According to mBEEF, CS14 (R-3m) (at 1.5 GPa) has a reciprocal of the direction-averaged inverse hole effective mass of 2.577 m0. At the SCAN level, ScZnGaO4 (R3m) shows a calculated band gap of 2.8 eV. According to DFT (PBEsol), PdAu6Sn (I4/mmm) has a ΔEf of -0.1 eV per atom. According to OFR2, AgCo8Ni (P3m1) has a density of states within about 0.2 eV of the Fermi energy of 0.731 states/eV per atom, a spin polarization near EF of -59.45 % and a maximum site-projected spin moment of 1.738 μB. At the hybrid DFT (HSE06) level, Mg5SSeTe3 (R3m) shows a calculated min. direct gap of 2.523 eV. According to PET-MAD-S 1.6 (machine-learned potential), Hg3S5Zn2 (R3m) (remark: without LO-TO splitting) has a highest optical phonon frequency at Γ of 329 1/cm. At the DFT (PBEsol) level, CdMg4O6Zn (C2) shows a median of the optical transition energies of 8.891 eV. According to optPBE-vdW, Nb2Ta5 (R-3m) has a volume of 18 Å^3/atom. At the DFT (r2SCAN) level, HgSnSr2 (P4/mmm) (P4/mmm order with 67% unlike pairs) shows a density of states within about 0.4 eV of the Fermi energy of 0.365 states/eV per atom and a configurational energy (Fm-3m ordering taken as zero) of 62.14 meV per atom. At the r2SCAN+SOC level, Ta2As2P (Cm) shows a calculated band gap of 0.0 eV. According to TASK, Al2Se3 (I41md) has a me* of 0.39 m0. According to DFT (r2SCAN), As4Nb2Si4TaW (I4mm) has a calculated band gap of 0.0 eV. At the AM05 level, CdPb2S3 (I4/mmm) (remark: doubtful: it includes the strain energy of another functional's geometry) shows a ΔEf of -0.5 eV per atom. According to DFT-LDA, α-ZrSi (Pnma) (remark: doubtful: it includes the strain energy of another functional's geometry) has a ΔEf of -1.0 eV per atom. As measured, ZrSi (Pnma) has a formation enthalpy of -37 kcal/mol, or -0.802 eV/atom (FeB type, 298 K). According to TM, NiPRh (P4/nmm) has a density of states within about 0.2 eV of the Fermi energy of 0.130 states/eV per atom. At the PET-OMat-S (machine-learned potential) level, RhAgPtNiAl4 (Pmmm) shows an incompressibility of 151 GPa. According to Stillinger-Weber (force field), Hg5STe5Zn (P3m1) has a lowest Γ-point phonon frequency excluding acoustic modes (imaginary reported as negative) of 19.00 1/cm. According to r2SCAN+rVV10, CaO4Zn3 (P1) (P1 order with 42% unlike pairs) (remark: doubtful: it includes the strain energy of another functional's geometry) has a ΔEf of -2.0 eV per atom. According to HSE06+D3(BJ), C18H12AuS12 (P-1) has a volume of 13 Å^3/atom. When it is measured, the volume is 12.71 Å³/atom (9 K, diffraction). According to SCAN, Nb2Ta6Zr (P-3m1) has a density of states within about 0.2 eV of the Fermi energy of 1.359 states/eV per atom. At the RPA@PBEsol level, Co (Fm-3m) (remark: doubtful: it includes the strain energy of another functional's geometry) shows an E − E(Pm-3n) of -111.0 meV per atom. At the DFT (PBEsol) level, AlCaIrTi (F-43m) (remark: doubtful: two programs disagree under PBEsol) shows a reciprocal of the direction-averaged inverse hole effective mass of 0.942 m0. According to PBEsol+SOC, AlFeReRu (F-43m) has a density of states within about 0.2 eV of the Fermi energy of 0.955 states/eV per atom, a maximum site-projected spin moment of 1.430 μB and a maximum absolute site-resolved orbital moment m_orb of 0.080 μB. At the hybrid DFT (HSE06) level, hcp Cu shows a volume of 12 Å^3/atom. In experiments on Cu (Fm-3m), the volume is 11.83 Å³/atom (diffraction).